Simulation summary

PBE run on La2NiZnS6 [R-3], +3% biaxial strain in the (0001) plane finished: computed E_g = 0.0 eV
MACE-MPA-0 (machine-learned potential) run on alpha-gallium phosphate finished: cell volume per atom = 14 Å³ per atom [experiment: volume = 12.60 Å³/atom (173 K, diffraction)]
PBE run on Zn2SSe [#156], (0001) in-plane biaxial strain of +1%, no out-of-plane cell relaxation finished: hole effective mass m_h* harmonically averaged over directions = 0.315 m_e, strain-induced change in total energy = 1.980 meV per atom, mean biaxial stress (tension positive) = 1.422 GPa
LDA run on Pb2Sn2TeSSe2 [#123], (100) in-plane biaxial strain of +1.5%, no out-of-plane cell relaxation finished: strain-induced change in total energy = 4.872 meV per atom, mean biaxial stress (tension positive) = 1.834 GPa
revPBE+D3(BJ) run on SrHg2SnO5 [#156] (remark: doubtful) finished: density of states within about 0.2 eV of the Fermi energy = 0.156 states/eV per atom
PBE run on SrPbRu2O6 [#44] finished: cell volume per atom = 13 Å³ per atom
PET-OMat-S (machine-learned potential) run on Ba2ZnS3 [#62] finished: cell volume per atom = 28 Å³ per atom [experiment: volume = 26.74 Å³/atom (diffraction)]
PBE run on austenitic Ni2MnGa finished: density of states within about 0.2 eV of the Fermi energy = 0.663 states/eV per atom, mean Fermi velocity ⟨v_F⟩ = 4.364 10⁵ m/s, spin polarization near the Fermi level = -34.91 %, largest atomic spin magnetic moment = 3.589 Bohr magnetons [experiment: ordered moment = 3.86 μB (L2_1, for Mn)]